First-principles data

[HISS] RbLiTeBr6 (P312): volume = 36.7 Å³/atom
[DFT-r2SCAN] Mn2FeZn (P4/mmm) (remark: doubtful: it relaxed to a cell whose proportions differ from the given one's by over 8%): volume = 13.6 Å³/atom
[PET-MAD-S 1.6 (machine-learned potential)] rhombohedral ordered Mg0.4Zn0.6O (R-3m): volume = 9.6 Å³/atom
[DFT-HSE06] tetragonal CuRhPt2Al4 (P4mm): volume = 13.8 Å³/atom
[rigid-ion Morse (force field)] BaMg3O4 (Cmmm): volume = 12.3 Å³/atom
[rVV10] trigonal Hf2TiS2Se4 (P3m1), -3% biaxial strain in the (0001) plane: volume = 22.7 Å³/atom
[DFT-HSE06] D019 WCo3 (P63/mmc), -3% biaxial strain in the (0001) plane (remark: doubtful): volume = 11.0 Å³/atom; vs experiment: unstrained WCo3 (P63/mmc): volume = 11.69 Å³/atom (diffraction)
[TM] rhombohedral AgRhSe2 (R-3m): volume = 18.9 Å³/atom
[DFT-r2SCAN] Ba2CaB2Se6 (C2/m): volume = 27.7 Å³/atom
[SOGGA11] hexagonal V3MoN4 (P-6m2): volume = 9.0 Å³/atom
[AM05] Pb2SiGe3 (Cm), at 6 GPa: volume = 25.4 Å³/atom
[DFT-PBEsol] Mo2N (P63/mmc): volume = 11.8 Å³/atom; vs experiment: Mo2N (I41/amd): volume = 11.76 Å³/atom (diffraction)